We ran r2SCAN on Ti4B4CO (No. 160) and found that its electrical resistivity at 300 K is 19 μΩ-cm. We ran r2SCAN+U on the (100) face of FePt2TaO8 (No. 71) and found that its ionisation energy is 6.5 eV. When Li2Fe4B5 (No. 69) is calculated with PBEsol, the magnetic moment is 0.0 μB per atom. When GeWO4 (No. 65) is calculated with r2SCAN+U, the shear modulus is 110 GPa and the elastic modulus is 291 GPa. We ran r2SCAN on chalcopyrite BeSiAs2 (No. 122) and found that its shear modulus is 64 GPa and its elastic modulus is 153 GPa. We ran r2SCAN on Ni4BeSi (No. 123) and found that its K0 is 225 GPa. When the (11-20) face of Ag3Au3Ge10P12 (No. 160) is calculated with r2SCAN (remark: perhaps lowered by a distortion), the surface formation energy is 0.9 J/m². As measured, MnB2 (P6/mmm) has a volume of 7.93 Å³/atom (diffraction). When AlB2-type MnB2 (No. 191) is calculated with r2SCAN, at 300 K with vibrations, the mean atomic volume at room temperature (r²SCAN, lattice vibrations included) is 7.99 Å³ per atom.